DFT results

TiAl2, (001) film, about 12 Å thick, with Si for the outermost Al by DFT-PBE -> vacuum work function 4.0 eV
cubic Cs2SiF6 (Fm-3m, no. 225), Sb_Si, substituted fraction x = 1/4 by DFT-PBEsol -> substitution energy 6.0 eV
Li2Sn5 (P4/mbm) by DFT-PBEsol -> volume 23 Å3/atom [experiment: volume 23.56 Å³/atom (diffraction)]
monoclinic In6P3Sb2As (Cm, no. 8), (010) surface, 13.0 Å thick film by PW91 (remark: doubtful: it includes the strain energy of another functional's geometry) -> specific surface energy 0.4 J m⁻²
monoclinic MgCdZn2O4 (Pm, no. 6) by DFT-PBEsol -> unit-cell parameter a 5.674 angstrom, b lattice parameter 3.318 angstrom, length of lattice vector c 5.725 angstrom
monoclinic SiGeN2O (P2_1, no. 4) by DFT-HSE06 -> calculated E_gap 5.7 eV
tetragonal ordered Sc0.5Al0.5N (I4_1/amd, no. 141), (001) surface, 8.4 Å thick film by DFT-PBEsol -> CBM depth below vacuum 2.6 eV
GaAl4As5 (Cm), neutral Al interstitial, 30-atom cell by DFT-PBEsol -> calculated widest DOS gap near the Fermi level EF 0.293 eV, calculated electronic gap between occupied and empty levels 0.000 eV